Computed values

Q: What does a hybrid's calculation of manganese's light (HSE06 ΔSCF on r²SCAN+U's structure, scaled to measurement) give for clinopyroxene ZnSiO3 (C2/c)?
A: The emission energy Eem of Mn²⁺ is 1.833 eV.